Simulation summary

Sc3O (P6322) | r²SCAN | calculated VBM–CBM gap 0.00 eV
Sr2CuAgP2 (P-6m2) | HSE06 | calculated VBM–CBM gap 0.64 eV
SnAg$_2$F$_6$ (P$\bar{3}$1m), in the Na$_2$SnF$_6$ lattice | HSE06 | calculated VBM–CBM gap 2.84 eV
In4GaSb5 (Imm2), -1.2% biaxial strain in the (001) plane | TPSSh | calculated VBM–CBM gap 0.18 eV; vs experiment: unstrained Ga0.2In0.8Sb (alloy, F-43m): band gap = 0.23 eV (polycrystal, 300 K, electrical and optical)
Cu$_2$V (Cmcm) | rev-vdW-DF2 | calculated VBM–CBM gap 0.00 eV
SiAsS (P$\bar{1}$), uniaxially strained by +2.4% along [100], zero transverse strain | rev-vdW-DF2 | calculated VBM–CBM gap 1.21 eV
Sr2SeH2 (I4/mmm), +4.5% shear strain between [110] and [001] | PBE0 | calculated VBM–CBM gap 3.82 eV
Hg$_2$GeTe$_4$ (I$\bar{4}$) | r2SCAN+SOC | calculated VBM–CBM gap 0.20 eV; vs experiment: band gap = 0.4 eV (polycrystal, Goldsmid-Sharp estimate from the measured Seebeck maximum)
Pd$_3$Ru (Pm$\bar{3}$m) | PBEsol+SOC | calculated VBM–CBM gap 0.00 eV
NbKTe$_2$ (P$\bar{6}$m2) | SCAN0 | calculated VBM–CBM gap 1.70 eV
TiNb$_4$CN$_4$ (P$\bar{6}$m2) | HSE06 | calculated VBM–CBM gap 0.00 eV
CuPt$_2$Co (P4/mmm) | SCAN | calculated VBM–CBM gap 0.00 eV